Computed values

| compound | space group | system | method | result | experimental value |
|---|---|---|---|---|---|
| sodium copper oxide (NaCuO) | I4/mmm | - | DFT-PBE | ρ 3.63 g/cm³; energy above the convex hull of competing phases -71 meV/atom; cohesion energy 3.57 eV atom⁻¹ | - |
| double perovskite Sr2AlNbO6 | - | - | hybrid DFT (HSE06) | calculated energy gap 4.52 eV | - |
| Mg2FeH6 | Fm-3m | - | DFT-PBE | average volume per atom 7.3 A^3/atom | volume = 7.38 Å³/atom (diffraction) |
| ordered RbBr0.5Cl0.5 | R-3m | - | r2SCAN+rVV10 | calculated minimum direct energy gap 5.01 eV | - |
| TiMo | Pm-3m | - | DFT-PBE | ρ 7.53 g/cm³; cohesion energy 5.83 eV atom⁻¹; DOS at the Fermi level 1.90 per eV per atom | - |
| zirconium ruthenium chloride (ZrRuCl8) | P-1 | - | r2SCAN+rVV10 | average volume per atom 26.0 A^3/atom | - |
| Cs2Zn3N2S | P21 | - | DFT (r2SCAN) | ρ 4.34 g/cm³; energy above the convex hull of competing phases 99 meV/atom; cohesion energy 2.67 eV atom⁻¹ | - |
| 3R-InSe | - | - | hybrid DFT (HSE06) | calculated energy gap 0.99 eV | band gap = 1.26 eV (300 K, Photoluminescence) |
| erbium silicide (ErSi) | Cmcm | - | DFT-PBE | modulus of rigidity (G) 67.1 GPa; Young's modulus (Y) 163 GPa | - |
| potassium niobium sulfide (KNbS2) | P63/mmc | - | r2SCAN+rVV10 | calculated energy gap 0.88 eV | - |
| K2Zn(CO3)2 | R-3m | - | r2SCAN+rVV10 | average volume per atom 11.8 A^3/atom | - |
| AgFe2OF5 | Imm2 | element: Fe | r2SCAN+U+V (U and V by linear response) | energy gap at the r²SCAN+U+V level 3.32 eV | - |
| tetragonal KCuF3 | I4/mcm | - | r2SCAN+rVV10 | ΔE_f -2.43 eV atom⁻¹ | - |
| rubidium nickel gold sulfide (RbNiAuS2) | C2/m | - | r2SCAN+rVV10 | average volume per atom 23.3 A^3/atom | - |
| Yb2Mg(BO3)2 | R-3m | - | r2SCAN+rVV10 | calculated energy gap 0.28 eV | - |
| K3CoF6 | I4/m | element: Co | PBEsol+U+V | average U value from linear response theory 5.32 eV; mean linear-response V (metal–ligand) 1.45 eV; d-state share of the valence band edge calculated with PBEsol+U+V 21 % | - |